Calculated properties

1. Mg5Pr (space group No. 191): linear response in r2SCAN electron-phonon coupling constant λ 0.48
2. AgCdGaTe3 (space group Cm), temperature: 300: DFT-HSE06 phonon thermal conductivity along c at 300 K from Boltzmann transport calculations with the HSE06 hybrid functional 2.20 W/mK
3. AlFe2B2 MAB phase: r2SCAN+DMFT at 600 K with a fixed double counting, paramagnetic, from the conductivity under 0.5 eV plasma energy ħω_p from σ1(ω) below 0.5 eV in dynamical mean-field theory 3.62 eV
4. Nb4Sr3Li2O13 (space group No. 139): DFT-r2SCAN modulus of elasticity in shear 82 GPa, elastic modulus (E) 205 GPa
5. zinc silicate phase II: DFT-r2SCAN total (electronic + ionic) dielectric constant 9; vs observed: Zn2SiO4 (willemite, R-3): static permittivity = 6.5 (ceramic, microwave frequency, up to 97% dense, sintered at 1340 C)
6. cubic barium zirconate (space group No. 221): the Bethe-Salpeter equation for an X-ray absorption spectrum (on r2SCAN's bands) O K-edge XANES first-peak cross section (BSE) 2.07 Mb
7. AuSbSe (space group No. 29): AMSET without the carriers' screening of phonons (r2SCAN's bands fitted to HSE06's, with spin-orbit coupling) polar optical phonon (POP) fraction of intrinsic electron scattering at 600 K 92 %, n-type power factor anisotropy at 600 K (AMSET, best-axis peak over worst-axis value at the same doping) 1.7, n-type PF_max at 600 K (AMSET, best axis) 48.1 μW/(cm K²), electrical conductivity at an electron concentration of 10¹⁹ cm⁻³ and 600 K (AMSET) 307 S/cm, electron drift mobility μ computed using AMSET at a carrier density of 10¹⁹ cm⁻³ and 600 K 192 cm² V⁻¹ s⁻¹
8. TiSc2O5 (space group No. 36), (110) slab: DFT-r2SCAN specific surface energy 0.9 J/m2
9. ZrCu2Sr2Se5 (space group No. 12): r2SCAN+rVV10 heat of formation -1.5 eV per atom
10. CaBi2Te4 (space group R-3m): DFT-r2SCAN heat of formation -0.7 eV per atom
11. Hg4Se3S (space group R3m): HISS calculated bandgap energy Eg from HISS 0.17 eV, calculated excess of the smallest direct bandgap over the fundamental bandgap at the HISS level 0.00 eV
12. D03 triiron silicide: DFT-r2SCAN middle principal plasma frequency normalised by the highest 1, solar-weighted absorptance of a planar surface 40 %, daylight transmittance at a film thickness of 200 nm 0.00 %, localised surface plasmon Q factor (−ε1/ε2) for 555 nm light 0.28, reflectance at 555 nm 63 %, polarization contrast in reflectance at 555 nm 0 points
13. Cu2BeGeSe4 (space group I-4): DD-r2SCANH with spin-orbit coupling calculated electronic band gap 1.3 eV
14. body-centered cubic vanadium: phonons alone in PBEsol, at 300 K electron λ_mfp(300 K) 1.7 nm
15. yttrium disulfide (space group No. 14): DFT-HSE06 heat of formation -1.9 eV per atom
16. Y4SbSe3 (space group No. 139): DFT-PBEsol magnetic moment 0.0 μB/atom
17. CaAl2O4 (space group P21): DFT-r2SCAN ρ_calc 2.94 g/cm³, signed distance to the hull of all other phases (positive above) 15 meV per atom, E_coh 6.26 eV per atom; vs observed: CaAl2O4 (orthorhombic): density = 2.98 g/cm³ (single crystal)
18. HfIn2O5 (space group No. 62): DFT-r2SCAN ρ_calc 7.91 g/cm³, signed distance to the hull of all other phases (positive above) 109 meV per atom, E_coh 5.64 eV per atom
19. Ti3Pb2O8 (space group No. 12), (100) slab: DFT-r2SCAN IP 5.1 eV
20. Zn2HgSeS2 (space group No. 36): r2SCAN+rVV10 lattice contribution to the thermal conductivity at 300 K, maximized over direction (Boltzmann equation, r2SCAN functional) 2.49 W/mK
21. YScO2(O2) (space group Cm): Slack's formula on r2SCAN's elastic constants Slack-model lattice thermal conductivity κL at 300 K 13.4 W/mK
22. NiLaSi2 (space group No. 63): G0W0@r2SCAN G0W0 electron lifetime at 2 eV 13.2 fs, electron λ_inel (2 eV, G₀W₀) 4.6 nm, electron λ_inel (5 eV, G₀W₀) 1.1 nm, inelastic lifetime τ of 2 eV holes in the G0W0 approximation 6.3 fs, G0W0 hole inelastic mean free path at 2 eV 0.91 nm
23. AgMnInTe3 (space group Cm): Meep, on r2SCAN with the gap of HSE06 wire-grid extinction ratio (ER) at λ = 193 nm 23.3 dB, WGP transmittance at 193 nm 29 %
24. Nb2Cu3O8 (space group No. 2): DFT-r2SCAN maximum on-site magnetic moment 0.66 Bohr magnetons, magnetic polarization J 0.00 T, E(lowest non-FM order) − E(FM) -11 meV per magnetic atom; vs observed: ordered moment = 0.69 μB (triclinic, polar helicoidal magnetic phase, powder, for Cu, 1.6 K)